Computed values

According to r2SCAN+U, SrVF6 [Fm-3m] (element: K) has an average binding energy of interstitial K of 3.55 eV atom⁻¹, an average potassium insertion voltage of 3.55 V, a ΔV/V<sub>0</sub> on K insertion of 1.6 %, an energy above the convex hull of competing phases when fully loaded with potassium of 64 meV per atom and an unsigned volume change on potassium uptake, per atom taken up of 2.4 Å³.

According to the Hubbard-I limit (on PBEsol, with multiplets scaled to measurement), RbSmTe2 [R-3m] has a valence of the f ion in the Hubbard-I limit of 3 and a Hubbard-I excitation energy for fⁿ → fⁿ⁺¹ + valence-band hole of 1.6 eV.

According to r2SCAN+rVV10, FeNb<sub>2</sub>S<sub>4</sub> (iron niobium sulfide) [Pc] has a maximum altermagnetic splitting ΔE<sub>max</sub> of 0.14 eV, an average altermagnetic spin splitting of 0.027 eV and an energy by which the lowest altermagnetic ordering is favored over its best non-AM competitor of 0.5 meV per magnetic atom.

At the DFT-PBEsol level, Ho<sub>5</sub>In<sub>3</sub> intermetallic [Cmmm] (remark: 4f levels left out) shows a theoretical energy band gap of 0.0 eV.

According to r2SCAN+rVV10, Gd(NH2)3 [P6322] has a formation energy from the elements of -0.7 eV atom⁻¹.

According to r2SCAN+rVV10, RbAu(IO<sub>3</sub>)<sub>4</sub> [C2] has a net spin moment of 0.0 Bohr magnetons per atom.

According to DFT-PBE, Ba<sub>2</sub>IrSi<sub>5</sub> (barium iridium silicide) [Amm2] has a mass density of 5.81 g cm⁻³, an E<sub>compound</sub> − E<sub>competing</sub> phases of 34 meV per atom, a crystal binding energy relative to isolated atoms of 4.70 eV atom⁻¹ and a DOS(E<sub>F</sub>) of 0.44 per eV per atom.

At the DFT-r2SCAN level, EuCd<sub>2</sub>Sb<sub>2</sub> (europium cadmium antimonide) [P-3m1] shows a compression modulus of 43 GPa.

Experiment gives RbLuSe2 (R-3m) a volume of 29.06 Å³/atom (153 K, diffraction). At the r2SCAN+rVV10 level, RbLuSe<sub>2</sub> (rubidium lutetium selenide) [R-3m] shows an atomic volume of 29 Å³ per atom.

According to DFT-PBE, La5Sn4 [Cmce] has a mass density of 6.39 g cm⁻³, an E<sub>compound</sub> − E<sub>competing</sub> phases of -1 meV per atom, a crystal binding energy relative to isolated atoms of 4.54 eV atom⁻¹ and a DOS(E<sub>F</sub>) of 0.79 per eV per atom.

When MnO (Fm-3m) is measured, the ordered moment is 5 μB (for Mn, neutron diffraction). At the DFT-r2SCAN level, NiAs-type MnO shows a largest local moment of 4.13 μ_B, a magnetization of 0.00 T and a magnetic energy difference ΔE = E<sub>other</sub> − E<sub>FM</sub> (lowest-energy other order) of -204 meV per magnetic atom.

At the r2SCAN+U level, Na<sub>4</sub>CoO<sub>4</sub> (sodium cobalt oxide) [Cmcm] shows a net spin moment of 0.0 Bohr magnetons per atom.